[PBEsol] orthorhombic Ag2GeS3(100) [Imm2], 7.6 Å thick film: calculated band gap = 0.70 eV [experiment: bulk Ag2GeS3 (Cmc21): band gap 1.98 eV (optical absorption edge)]
[DD-r²SCANH] orthorhombic ScAg2ZnF7 [Imm2]: calculated widest gap near the Fermi level = 6.473 eV, calculated gap between filled and empty levels = 6.473 eV
[PBEsol] Hf3CSb [Cmcm], B substituting for C, 1 in 6: substitution energy = 0.69 eV
[HSE06] In5As2Sb3 [Cm], (010) surface, 6.7 Å film: ionization potential = 5.06 eV
[SevenNet-l3i5 (machine-learned potential)] trigonal Co3Ni5Cu2 [P3m1]: bulk modulus = 220 GPa
[vdW-DF-cx] tetragonal PdCuZnAl [P4mm], neutral antisite Al on the Pd sublattice, 32-atom supercell, elemental reference states (remark: doubtful: it includes the strain energy of another functional's geometry): formation energy = 1.56 eV
[PBEsol] Mg3Ga2SnO8 [Cm], Cu substituting for Mg (site 1 of 3), 1 in 6: substitution energy = 5.10 eV
[LDA] wurtzite AlN [P6_3mc], Ge on the N site, substitution level 1/24 (remark: doubtful: it includes the strain energy of another functional's geometry): substitution energy = 8.94 eV
[PET-OMat-S (machine-learned potential)] monoclinic Sr3Au2Ga4 [C2/m]: formation energy = -0.60 eV/atom
[PBEsol] orthorhombic Cu3Si [Pmmn], neutral antisite Cu on the Si sublattice, in the silicon-rich limit, using a cell of 32 atoms: formation energy = 0.55 eV
[HSE06] La3YSc2O9 [Cm], N substituting for O (site 3 of 9), 1 in 27: calculated gap between filled and empty levels = 2.489 eV, net spin moment of the cell = 1 μB, largest spin moment on one atom = 0.721 μB
[HSE06] Pd5CuIn4 [P4/mmm], (110) surface, 4.5 Å film: calculated band gap = 0.00 eV
[HSEsol] Sr2ZnO2I2, N on the O site in a sheet, substitution level 1/8 (remark: doubtful): calculated widest gap near the Fermi level = 1.737 eV, net spin moment of the cell = 1 μB, largest spin moment on one atom = 0.254 μB
[LDA] trigonal Pt8Ag(0001) [P-31m], 6.8 Å thick film: density of states within about 0.2 eV of the Fermi level = 2.235 states/eV per atom
[WC] In4P2AsSb [P3m1], neutral In vacancy (next to 3 P and 1 Sb), 32-atom cell, from the pure elements (remark: doubtful: it includes the strain energy of another functional's geometry): formation energy = 3.03 eV
[r²SCAN] cubic MgRhPdZn [F-43m], In on the Mg site, substitution level 1/8 (remark: doubtful): substitution energy = 0.06 eV
[PBEsol] trigonal Pd2Au7 [P-31m]: formation energy = -0.04 eV/atom
[PBEsol+DMFT] orthorhombic Mn2CoSn3 [Cmmm]: largest lasting moment of a d shell in the paramagnet = 2.420 μB, largest instantaneous moment of a d shell = 2.869 μB
[LDA] HfPtS3Se, P on the Se site in a sheet, x_P = 25% (remark: doubtful): calculated widest gap near the Fermi level = 0.419 eV
[rVV10] VPt3S3Se5 [Cm], sheet, 2 layers: magnetic moment = 0.08 μB/atom
[HSE06] α′-Ag3In [Pm-3m], Li on the In site, substitution level 1/8 (remark: doubtful): substitution energy = -0.58 eV
[r²SCAN] tetragonal ScRh2Si2 [I4/mmm], Ag on the Rh site, substitution level 1/10: density of states within about 0.4 eV of the Fermi level = 0.444 states/eV per atom
[PBEsol] tetragonal Mn2CrGeN(100) [I4/mcm], 5.2 Å thick film: work function = 3.88 eV
[HISS] monoclinic HgZnSe2(010) [Cm], 8.3 Å thick film: calculated band gap = 2.19 eV
[r²SCAN+SOC] YbCuAs2 [P4/nmm], (100) surface, 5.8 Å film: density of states within about 0.2 eV of the Fermi level = 2.339 states/eV per atom
[PBEsol] trigonal HfZrCN [P3m1], S on the N site (site 1 of 3), substitution level 1/9: substitution energy = 1.89 eV
[HSE06] MgRuAs [Pnma], neutral As interstitial, 24-atom cell, from the pure elements (remark: doubtful: it includes the strain energy of another functional's geometry): formation energy = 2.49 eV
[LDA] triclinic SrBaCdPbTe4 [P-1] (remark: doubtful: it includes the strain energy of another functional's geometry): energy of mixing from SrBa2PbTe4 and SrCd2PbTe4 in the P2/m structure = 65.42 meV/atom
[MGGAC] WTi2VO8 [Cmmm], P substituting for O (next to 2 Ti and 1 V), 1 in 16 (remark: not the ground state): density of states within about 0.4 eV of the Fermi level = 0.256 states/eV per atom, spin polarisation near the Fermi level = 49.50 %, net spin moment of the cell = 4.998 μB, largest spin moment on one atom = 2.372 μB
[r²SCAN+D3(BJ)-ATM] AgZnGa [P3m1], (11-20) surface, 4.4 Å film: work function = 4.36 eV
[rev-vdW-DF2] triclinic Ti2SnS2SeTe3 [P1]: calculated band gap = 0.00 eV
[HSEsol+SOC] cubic TiV2Mo(110) [F-43m], 6.5 Å thick film: work function = 4.87 eV